Experimentally, NaBiS2 (alloy, Fm-3m) has a band gap of 1.4 eV (nanostructure, optical absorption).
Task: estimate the HSE03 result for NaBiS2 (space group R-3m) (+3% uniaxial strain along [11-20]).
Answer: theoretical band gap 1.76 eV

Q: What does DFT (PBEsol) give for WVN2 (space group Imm2, No. 44) (+1.6% uniaxial strain along [001])?
A: The theoretical band gap is 0.00 eV.